Simulation summary

Compound & Space group & Case & Functional & Remark & Result & measured \\
\hline
La2PtO4 & I4/mmm & - & vdW-DF-cx & - & volume 14.9 Å³/atom & - \\
ZrTiGe2 & Amm2 & -1% biaxial strain in the (001) plane & LDA & - & volume 16.5 Å³/atom & - \\
β-CdH$_2$O$_2$ & - & - & r2SCAN+rVV10 & - & volume 9.7 Å³/atom & CdH2O2 (Cm): volume = 9.85 Å³/atom (diffraction) \\
In2O3 & R-3 & +5.4% shear strain between [0001] and [11-20] & r²SCAN & - & mean distance to the nearest neighbour 2.114 Å; shortest distance from O to its first shell of neighbours 2.102 Å; longest distance from O to its first shell of neighbours 2.377 Å & - \\
TiNiAl & Amm2 & +2% uniaxial strain along [010] & LDA & - & density of states within about 0.4 eV of the Fermi level 1.010 states/eV per atom; spin polarisation near the Fermi level 5.07 %; largest spin moment on one atom 0.341 μB; energy relative to the unstrained cell 3.883 meV/atom; uniaxial stress, positive in tension 4.780 GPa & - \\
alpha-Ga$_2$O$_3$ & R-3c, no. 167 & - & GGA-PBEsol & - & energy of formation -1.93 eV/atom & Ga2O3 (C2/m): formation enthalpy = -259.9 kcal/mol (298 K) \\
RhCoAl$_2$ & P4/mmm, no. 123 & - & GGA-PBE & - & calculated band gap 0.00 eV & - \\
PbCuO$_2$ & P4/nmm, no. 129 & +0.8% isotropic strain within the (001) plane & rev-vdW-DF2 & - & volume 16.1 Å³/atom & - \\
TiC & P6$_3$/mmc, no. 194 & - & WC & - & density of states within about 0.2 eV of the Fermi level 0.121 states/eV per atom & - \\
NaSnN & P6$_3$mc, no. 186 & uniaxial strain ε = -2% along [0001] & GGA-PBEsol & - & volume 17.0 Å³/atom & unstrained NaSnN (P63mc): volume = 17.44 Å³/atom (220 K, diffraction) \\
HfTiO$_4$ & P4/mmm, no. 123 & - & MS2 & doubtful: it includes the strain energy of another functional's geometry & energy of formation -3.30 eV/atom & HfTiO4 (orthorhombic alpha-PbO2 type, disordered, Pbcn): formation enthalpy = -2034 kJ/mol, or -3.513 eV/atom (powder, 298 K, oxide-melt solution calorimetry with tabulated oxide enthalpies) \\
Gd2InSbO7 & Imma & - & PBE+U & - & largest spin moment on one atom 6.840 μB & - \\